We ran DFT-r2SCAN on a Ga-for-Al substitution (GaAl) in Al2C3N3Ti8 (P-3m1, trigonal) (12.5% Ga) and found that its a-axis lattice constant is 3.033 Å, its unit-cell parameter c is 23.38 Å, its average of the 12 shortest interatomic distances from the doping site is 2.938 Å and its ΔV/V (per-atom volumes) is -0.112 %.
When SeTe4Zn5 (I-4, tetragonal) is calculated with DFT-r2SCAN, the a-axis lattice constant is 9.522 Å, the unit-cell parameter c is 6.022 Å, the density is 5.574 g/cm³, the average distance from each atom to its closest neighbor is 2.556 Å and the average nearest-neighbor distance around Zn (CN = 4) is 2.609 Å.
We ran DFT-r2SCAN on Li substituting for Ag in AgAl4 (I4/mmm) (1 in 5) and found that its a-axis lattice constant is 2.841 Å, its unit-cell parameter c is 19.86 Å, its average of the 12 shortest interatomic distances from the doping site is 2.807 Å and its ΔV/V (per-atom volumes) is -0.753 %.
We ran DFT-r2SCAN on Hg substituting for Cu in Rb2Cu2TiS4 (P42/mcm) (1 in 8) and found that its a-axis lattice constant is 5.660 Å, its unit-cell parameter c is 13.37 Å, its average of the 4 shortest interatomic distances from the doping site is 2.711 Å and its ΔV/V (per-atom volumes) is 3.055 %.
We ran DFT-PBEsol on Zn substituting for Ta in M-type GdTaO4 (C2/c) (1 in 8) and found that its a-axis lattice constant is 6.997 Å, its length of lattice vector b is 10.99 Å, its unit-cell parameter c is 5.078 Å, its average of the 4 shortest interatomic distances from the doping site is 1.946 Å and its ΔV/V (per-atom volumes) is -0.206 %.
When MgNi2O5 (C2221, orthorhombic) is calculated with DFT-r2SCAN, the a-axis lattice constant is 3.693 Å, the length of lattice vector b is 10.58 Å and the unit-cell parameter c is 10.31 Å.
We ran DFT-r2SCAN on BiCo2MgO6 (R3, rhombohedral) and found that its a-axis lattice constant is 5.176 Å and its unit-cell parameter c is 12.98 Å.
We ran DFT-r2SCAN on Al2Ga5P7 (Cm, monoclinic) and found that its a-axis lattice constant is 16.83 Å, its length of lattice vector b is 3.862 Å and its unit-cell parameter c is 9.455 Å.
When an As-for-Bi substitution (AsBi) in hexagonal BiK3 (P63/mmc, hexagonal) (1 in 6) is calculated with DFT-r2SCAN, the a-axis lattice constant is 6.116 Å, the unit-cell parameter c is 10.85 Å, the average of the 11 shortest interatomic distances from the doping site is 3.723 Å and the ΔV/V (per-atom volumes) is -2.875 %.
When PV2 (Pnma, orthorhombic) is calculated with DFT-r2SCAN, the a-axis lattice constant is 6.134 Å, the length of lattice vector b is 3.261 Å and the unit-cell parameter c is 7.524 Å.
When an As-for-S substitution (AsS) (site 8 of 8) in Hf2S8TiZr (P1, triclinic) (1 in 16) is calculated with r2SCAN+D3(BJ), the a-axis lattice constant is 3.591 Å, the length of lattice vector b is 6.227 Å, the unit-cell parameter c is 12.02 Å, the average of the 3 shortest interatomic distances from the doping site is 2.667 Å and the ΔV/V (per-atom volumes) is -0.921 %.
We ran DFT-r2SCAN on Ba3Cs2Cu2S10Sb2 (P-1, triclinic) and found that its a-axis lattice constant is 7.476 Å, its length of lattice vector b is 8.965 Å and its unit-cell parameter c is 9.419 Å.
As measured, Sb2Se3 (orthorhombic, Pnma) has a density of 5.81 g/cm³. We ran r2SCAN+D3(BJ) on Sb2Se3 (C2/m, monoclinic) and found that its a-axis lattice constant is 6.967 Å, its length of lattice vector b is 4.022 Å, its unit-cell parameter c is 9.926 Å, its density is 5.900 g/cm³, its average distance from each atom to its closest neighbor is 2.826 Å and its average nearest-neighbor distance around Se (CN = 3) is 2.852 Å.
We ran DFT-r2SCAN on S substituting for Te (site 1 of 2) in Y8Bi3SbTe4 (R-3m) (1 in 8) and found that its a-axis lattice constant is 8.783 Å, its unit-cell parameter c is 21.37 Å, its average of the 6 shortest interatomic distances from the doping site is 2.938 Å and its ΔV/V (per-atom volumes) is -1.818 %.
We ran DFT-r2SCAN on Ni substituting for Ir in IrP2 (P21/c) (1 in 12) and found that its a-axis lattice constant is 5.764 Å, its length of lattice vector b is 5.782 Å, its unit-cell parameter c is 5.851 Å, its average of the 6 shortest interatomic distances from the doping site is 2.323 Å and its ΔV/V (per-atom volumes) is -0.521 %.
We ran DFT-r2SCAN on AlCr3 (Pm-3n, cubic) and found that its a-axis lattice constant is 4.562 Å.
When BrCl5Rb2Ru (I4mm, tetragonal) is calculated with DFT-r2SCAN, the a-axis lattice constant is 7.101 Å, the unit-cell parameter c is 10.09 Å, the density is 3.455 g/cm³, the average distance from each atom to its closest neighbor is 2.625 Å and the minimum interatomic distance is 2.335 Å.
When Cd4S4TeZn (Cm, monoclinic) is calculated with DFT-r2SCAN, the a-axis lattice constant is 7.224 Å, the length of lattice vector b is 4.171 Å and the unit-cell parameter c is 17.39 Å.
We ran DFT-r2SCAN on a Cd-for-Au substitution (CdAu) in δ-AuSn (P63/mmc, hexagonal) (1 in 16) and found that its a-axis lattice constant is 4.382 Å, its unit-cell parameter c is 5.583 Å, its average of the 8 shortest interatomic distances from the doping site is 2.931 Å and its ΔV/V (per-atom volumes) is 0.896 %.
When a Ga-for-Co substitution (GaCo) (site 2 of 3) in Co5CuTi6 (Immm, orthorhombic) (1 in 10) is calculated with DFT-r2SCAN, the a-axis lattice constant is 4.274 Å, the length of lattice vector b is 6.024 Å, the unit-cell parameter c is 12.82 Å, the average of the 8 shortest interatomic distances from the doping site is 2.670 Å and the ΔV/V (per-atom volumes) is 1.625 %.
We ran DFT-r2SCAN on a Hg-for-In substitution (HgIn) in AuIn (P63/mmc, hexagonal) (1 in 16) and found that its a-axis lattice constant is 4.321 Å, its unit-cell parameter c is 5.538 Å, its average of the 6 shortest interatomic distances from the doping site is 2.903 Å and its ΔV/V (per-atom volumes) is 0.109 %.
When a Li-for-Zn substitution (LiZn) (next to 1 S and 3 Se) in MgSSeZn (Cm, monoclinic) (1 in 8) is calculated with DFT-r2SCAN, the a-axis lattice constant is 14.95 Å, the length of lattice vector b is 3.947 Å, the unit-cell parameter c is 7.012 Å, the average of the 4 shortest interatomic distances from the doping site is 2.482 Å and the ΔV/V (per-atom volumes) is 0.035 %.
When an O-for-F substitution (OF) (next to 1 Mn and 1 Ti) in F9MnTi2 (P-3m1, trigonal) (1 in 27) is calculated with DFT-r2SCAN, the a-axis lattice constant is 5.547 Å, the unit-cell parameter c is 6.865 Å, the average of the 2 shortest interatomic distances from the doping site is 1.825 Å and the ΔV/V (per-atom volumes) is -0.650 %.
We ran DFT-r2SCAN on a Co-for-Mn substitution (CoMn) in Fe2MnNi5 (C2/m, monoclinic) (1 in 4) and found that its a-axis lattice constant is 7.840 Å, its length of lattice vector b is 3.580 Å, its unit-cell parameter c is 7.200 Å, its average of the 12 shortest interatomic distances from the doping site is 2.504 Å and its ΔV/V (per-atom volumes) is -0.983 %.
When P substituting for Si (site 1 of 2) in Sn3Ge2Si (Pmm2) (1 in 4) is calculated with DFT-r2SCAN, the a-axis lattice constant is 4.359 Å, the length of lattice vector b is 4.277 Å, the unit-cell parameter c is 18.21 Å, the average of the 4 shortest interatomic distances from the doping site is 2.560 Å and the ΔV/V (per-atom volumes) is 0.269 %.
When Cl substituting for Se (site 3 of 3) in TaPtSSe3 (P3m1) (1 in 12) is calculated with r2SCAN+D3(BJ), the a-axis lattice constant is 3.553 Å, the unit-cell parameter c is 11.76 Å, the average of the 3 shortest interatomic distances from the doping site is 2.546 Å and the ΔV/V (per-atom volumes) is -0.871 %.
We ran DFT-r2SCAN on BMg3N3 (P4/mmm, tetragonal) and found that its a-axis lattice constant is 3.077 Å and its unit-cell parameter c is 7.845 Å.
When LaO3Ti (Pnma) is measured, a = 5.607, b = 7.918, c = 5.625 Å (orthorhombic GdFeO3-type perovskite, 298 K, Pnma setting, diffraction, on the paper's own axes). We ran DFT-r2SCAN on perovskite LaO3Ti (Pnma, orthorhombic) and found that its a-axis lattice constant is 5.602 Å, its length of lattice vector b is 7.887 Å and its unit-cell parameter c is 5.560 Å.
We ran DFT-PBEsol on a N-for-O substitution (NO) (5-fold site) in FeMg6O8 (Fm-3m, cubic) (1 in 16) and found that its a-axis lattice constant is 8.374 Å, its average of the 5 shortest interatomic distances from the doping site is 2.053 Å and its ΔV/V (per-atom volumes) is 0.735 %.
As measured, O4TiZr (orthorhombic, Pbcn) has a density of 5.15 g/cm³ (theoretical density from unit cell). We ran DFT-r2SCAN on O4TiZr (C2/m, monoclinic) and found that its a-axis lattice constant is 10.93 Å, its length of lattice vector b is 3.938 Å, its unit-cell parameter c is 7.739 Å, its density is 4.324 g/cm³, its average distance from each atom to its closest neighbor is 1.954 Å and its angle between the a and c axes of the conventional cell is 110.4 deg.
When As substituting for Bi in tetragonal scheelite BiVO4 (I41/a) (1 in 4) is calculated with DFT-HSE06, the a-axis lattice constant is 5.159 Å, the unit-cell parameter c is 11.82 Å, the average of the 8 shortest interatomic distances from the doping site is 2.554 Å and the ΔV/V (per-atom volumes) is 3.509 %.
When a sheet of Ga2SeS is calculated with DFT-r2SCAN, the a-axis lattice constant is 3.679 Å, the length of lattice vector b is 6.363 Å, the average distance from each atom to its closest neighbor is 2.368 Å, the thickness excluding van der Waals radii is 4.835 Å and the average nearest-neighbor distance around Se (CN = 3) is 2.451 Å.